Computed values

We ran GGA-PBEsol on Sr2HfMnO6 (space group #123) (at 20 GPa) (remark: not the ground state) and found that its lattice constant a is 3.865 Å, its lattice constant c is 7.567 Å, its density is 7.413 g/cm³, its mean distance to the nearest neighbour is 2.027 Å, its shortest distance from Mn to its first shell of neighbours is 1.784 Å and its longest distance from Mn to its first shell of neighbours is 1.933 Å. We ran GGA-PBEsol on Ti2MoCN2 (space group P3m1) and found that its lattice constant a is 2.998 Å, its lattice constant c is 7.433 Å, its density is 6.648 g/cm³ and its mean distance to the nearest neighbour is 2.102 Å. We ran GGA-PBEsol on BaSnN2C2S2Cl2 (space group #6) (-0.8% biaxial strain in the (001) plane) and found that its lattice constant a is 5.732 Å, its lattice constant b is 4.307 Å, its lattice constant c is 8.751 Å, its density is 3.463 g/cm³, its mean distance to the nearest neighbour is 1.897 Å and its shortest distance from Sn to its first shell of neighbours is 2.568 Å. When RuFe (space group Cmmm) is calculated with GGA-PBE, the lattice constant a is 2.862 Å, the lattice constant b is 4.376 Å, the lattice constant c is 4.235 Å, the density is 9.824 g/cm³ and the mean distance to the nearest neighbour is 2.556 Å. We ran GGA-PBE on Cs2NiBi2 (space group #63) and found that its lattice constant a is 8.018 Å, its lattice constant b is 14.99 Å and its lattice constant c is 6.820 Å. We ran GGA-PBEsol on manganese metagermanate (space group #161) (at 2.5 GPa) (remark: not the ground state) and found that its lattice constant a is 5.121 Å, its lattice constant c is 12.94 Å, its density is 5.953 g/cm³ and its mean distance to the nearest neighbour is 1.914 Å. In the lab, MnGeO3 (orthopyroxene, Pbca) at ambient pressure shows a density of 4.777 g/cm³ (calculated from lattice constants, X-ray diffraction). We ran GGA-PBE on silver(I) selenide (space group #139) (-0.5% biaxial strain in the (001) plane) and found that its lattice constant a is 4.537 Å, its lattice constant c is 6.491 Å, its density is 7.325 g/cm³, its mean distance to the nearest neighbour is 2.789 Å, its shortest distance from Ag to its first shell of neighbours is 2.789 Å and its longest distance from Ag to its first shell of neighbours is 2.789 Å. As measured, unstrained Ag2Se (α, orthorhombic, P212121) has a density of 8.24 g/cm³ (X-ray). When elemental silver (space group #166) is calculated with r²SCAN, the lattice constant a is 2.909 Å, the lattice constant c is 21.30 Å, the density is 10.32 g/cm³, the mean distance to the nearest neighbour is 2.901 Å, the shortest distance from Ag to its first shell of neighbours is 2.901 Å and the longest distance from Ag to its first shell of neighbours is 2.909 Å. Experiment gives Ag (cubic, Fm-3m) a density of 10.49 g/cm³. We ran GGA-PBE on YNb3C3 (space group #187) (+3% biaxial strain in the (0001) plane) and found that its lattice constant a is 3.580 Å, its lattice constant c is 10.37 Å, its density is 5.823 g/cm³, its mean distance to the nearest neighbour is 2.159 Å, its shortest distance from Nb to its first shell of neighbours is 2.067 Å and its longest distance from Nb to its first shell of neighbours is 2.217 Å. We ran PBE+U on Eu3PdNiAg (space group #11) and found that its lattice constant a is 6.051 Å, its lattice constant b is 4.474 Å, its lattice constant c is 12.04 Å and its β of the conventional cell is 97.40 °. We ran GGA-PBEsol on silver niobium oxide (space group #63) and found that its lattice constant a is 7.738 Å, its lattice constant b is 7.819 Å, its lattice constant c is 7.839 Å, its density is 6.968 g/cm³, its mean distance to the nearest neighbour is 2.075 Å and its shortest distance from Ag to another atom is 2.350 Å. Experimentally, AgNbO3 (phase not stated) has a density of 6.8 g/cm³ (theoretical (X-ray) density). We ran GGA-PBE on Cd2AlIn3O8 (space group #166) (+2.4% biaxial strain in the (0001) plane) and found that its lattice constant a is 6.662 Å, its lattice constant c is 15.22 Å, its density is 6.169 g/cm³, its mean distance to the nearest neighbour is 2.100 Å, its shortest distance from O to its first shell of neighbours is 2.014 Å and its longest distance from O to its first shell of neighbours is 2.289 Å. When PbSi5C3Ge3 (space group #156) (at 8 GPa) is calculated with rev-vdW-DF2, the lattice constant a is 3.037 Å, the lattice constant c is 21.98 Å, the density is 5.689 g/cm³, the mean distance to the nearest neighbour is 2.177 Å, the shortest distance from Ge to its first shell of neighbours is 2.399 Å and the longest distance from Ge to its first shell of neighbours is 2.621 Å. We ran GGA-PBE on MnCoB2 (space group Pmn21) and found that its lattice constant a is 3.021 Å, its lattice constant b is 5.308 Å, its lattice constant c is 4.011 Å, its density is 6.994 g/cm³, its mean distance to the nearest neighbour is 1.968 Å and its shortest distance from Mn to its first shell of neighbours is 2.132 Å. We ran GGA-PBE on MgCd7Se3Te5 (space group Cm) and found that its lattice constant a is 14.90 Å, its lattice constant b is 9.105 Å, its lattice constant c is 7.895 Å, its density is 5.229 g/cm³, its mean distance to the nearest neighbour is 2.746 Å and its β of the conventional cell is 90.11 °. We ran GGA-PBEsol on IrNi3GeSi3 (space group Pm) (+0.75% biaxial strain in the (001) plane) and found that its lattice constant a is 5.265 Å, its lattice constant b is 3.416 Å, its lattice constant c is 5.761 Å, its density is 8.418 g/cm³, its mean distance to the nearest neighbour is 2.323 Å and its shortest distance from Ge to its first shell of neighbours is 2.316 Å. We ran GGA-PBE on Tb2Fe3GaSn4 (space group #36) and found that its lattice constant a is 4.212 Å, its lattice constant b is 26.51 Å and its lattice constant c is 7.232 Å. We ran GGA-PBE on BaSrTi2O6 (space group Imm2) and found that its lattice constant a is 5.694 Å, its lattice constant b is 7.924 Å, its lattice constant c is 5.732 Å, its density is 5.351 g/cm³, its mean distance to the nearest neighbour is 2.061 Å and its shortest distance from Ba to its first shell of neighbours is 2.769 Å. We ran GGA-PBEsol on HfSnGe2O8 (space group #35) (+2.25% biaxial strain in the (001) plane) and found that its lattice constant a is 6.645 Å, its lattice constant b is 6.684 Å, its lattice constant c is 6.043 Å, its density is 7.058 g/cm³, its mean distance to the nearest neighbour is 1.932 Å and its shortest distance from Ge to its first shell of neighbours is 1.896 Å. When VNbCN (space group #156) is calculated with r²SCAN, the lattice constant a is 2.939 Å, the lattice constant c is 5.272 Å, the density is 7.151 g/cm³, the mean distance to the nearest neighbour is 2.117 Å, the shortest distance from C to its first shell of neighbours is 2.077 Å and the longest distance from C to its first shell of neighbours is 2.183 Å. We ran r²SCAN on rutile niobium dioxide (at 4 GPa) and found that its lattice constant a is 4.921 Å, its lattice constant c is 2.872 Å, its density is 5.963 g/cm³, its mean distance to the nearest neighbour is 1.992 Å, its shortest distance from Nb to its first shell of neighbours is 1.992 Å and its longest distance from Nb to its first shell of neighbours is 2.068 Å. Measurements on NbO2 (rutile type, P42/mnm) at ambient pressure find a density of 5.9 g/cm³. Measurements on NbO2 (rutile, P42/mnm) at ambient pressure find a = 4.84 Å. We ran PBE+D3(BJ) on aluminium selenide (space group #164) and found that its lattice constant a is 3.652 Å, its lattice constant c is 9.241 Å, its density is 4.524 g/cm³, its mean distance to the nearest neighbour is 2.505 Å, its shortest distance from Se to its first shell of neighbours is 2.445 Å and its longest distance from Se to its first shell of neighbours is 2.745 Å. In experiments on Al2Se3 (defect wurtzite, P63mc), the density is 3.91 g/cm³. We ran GGA-PBE on gamma-silicon nitride (space group #227) (at 4 GPa) and found that its lattice constant a is 7.775 Å, its density is 3.964 g/cm³, its mean distance to the nearest neighbour is 1.813 Å, its shortest distance from N to its first shell of neighbours is 1.783 Å, its longest distance from N to its first shell of neighbours is 1.888 Å and its change in volume is -1.317 %. In experiments on Si3N4 (cubic spinel, Fd-3m), the density is 3.93 g/cm³ (approximate, high-pressure phase metastable at ambient pressure). In experiments on Si3N4 (γ, Fd-3m) at ambient pressure, a = 7.8 Å (powder, X-ray diffraction). We ran r²SCAN on Tl6SiGeF14 (space group #65) (at 6 GPa) and found that its lattice constant a is 10.66 Å, its lattice constant b is 10.69 Å, its lattice constant c is 5.761 Å, its density is 8.058 g/cm³, its mean distance to the nearest neighbour is 2.093 Å and its shortest distance from Si to its first shell of neighbours is 1.688 Å. When Zn5SeTe4 (space group Imm2) is calculated with r²SCAN, the lattice constant a is 4.264 Å, the lattice constant b is 21.32 Å, the lattice constant c is 6.011 Å, the density is 5.570 g/cm³, the mean distance to the nearest neighbour is 2.573 Å and the shortest distance from Zn to its first shell of neighbours is 2.471 Å. When TiCo2Al (space group #123) is calculated with GGA-PBEsol, the lattice constant a is 4.059 Å, the lattice constant c is 2.896 Å, the density is 6.709 g/cm³ and the mean distance to the nearest neighbour is 2.493 Å. When cubic perovskite BZO is calculated with GGA-PBEsol, the lattice constant a is 4.191 Å, the density is 6.240 g/cm³, the mean distance to the nearest neighbour is 2.269 Å, the shortest distance from Zr to its first shell of neighbours is 2.095 Å and the longest distance from Zr to its first shell of neighbours is 2.095 Å. When it is measured, a = 4.193 Å (polycrystal, X-ray diffraction) and the density is 6.26 g/cm³ (cubic, theoretical (X-ray) density). We ran GGA-PBEsol on LuMn4Al8 (space group #139) (at 2 GPa) and found that its lattice constant a is 8.643 Å, its lattice constant c is 4.863 Å, its density is 5.582 g/cm³, its mean distance to the nearest neighbour is 2.542 Å, its shortest distance from Al to its first shell of neighbours is 2.496 Å and its longest distance from Al to its first shell of neighbours is 3.118 Å. We ran LDA on NaTiSSe (space group #25) (+2% biaxial strain in the (001) plane) and found that its lattice constant a is 3.953 Å, its lattice constant b is 3.999 Å, its lattice constant c is 6.347 Å, its density is 3.010 g/cm³, its mean distance to the nearest neighbour is 2.434 Å and its shortest distance from Na to its first shell of neighbours is 2.684 Å. We ran GGA-PBEsol on niobium phosphide (space group #109) (-1% uniaxial strain along [001]) and found that its lattice constant a is 3.328 Å, its lattice constant c is 11.17 Å, its density is 6.652 g/cm³, its mean distance to the nearest neighbour is 2.512 Å, its shortest distance from Nb to its first shell of neighbours is 2.512 Å and its longest distance from Nb to its first shell of neighbours is 2.523 Å. Measurements on unstrained NbP (I41md) find a = 3.331, c = 11.365 Å. Measurements on unstrained NbP (β, I41md) find a density of 6.48 g/cm³. We ran GGA-PBE on La2YLuO6 (space group #6) (remark: doubtful) and found that its lattice constant a is 6.042 Å, its lattice constant b is 3.857 Å, its lattice constant c is 6.454 Å and its mean distance to the nearest neighbour is 2.287 Å. We ran GGA-PBEsol on Ti2HfCN2 (space group P3m1) and found that its lattice constant a is 3.082 Å, its lattice constant c is 7.485 Å, its density is 8.476 g/cm³, its mean distance to the nearest neighbour is 2.152 Å, its shortest distance from C to its first shell of neighbours is 2.152 Å and its longest distance from C to its first shell of neighbours is 2.219 Å.